[HSE06] AgRhS2 (space group P-3m1): theoretical direct gap Eg,dir = 1.312 eV
[HSE06] ordered Mg0.75Zn0.25O (space group Pm-3m, #221), [111] axis strained uniaxially by -3%: theoretical direct gap Eg,dir = 5.289 eV
[HSE06] potassium lutetium selenide KLuSe2 (space group P-3m1, #164), +2% (10-10) biaxial strain: theoretical direct gap Eg,dir = 3.212 eV
[r²SCAN+D3(BJ)-ATM] In4GaP4As (space group I-4m2), at 1 GPa: theoretical direct gap Eg,dir = 1.017 eV
[revPBE0] strontium telluride (space group P6_3/mmc, #194), [11-20] axis strained uniaxially by -2.4%: theoretical direct gap Eg,dir = 3.495 eV [lab value: unstrained SrTe (Fm-3m): smallest direct gap 3.6 eV (optical spectroscopy)]
[v2-sregTM] CZTS (space group P-42m, #111), -2.4% (001) biaxial strain: theoretical direct gap Eg,dir = 0.233 eV
[LDA] Ga2STe2 (space group Imm2, #44), under 4 GPa pressure: theoretical direct gap Eg,dir = 0.917 eV
[PBEsol] Cd4SnSSe4 (space group R3m), on the lattice of Pb4SnSSe4: theoretical direct gap Eg,dir = 0.400 eV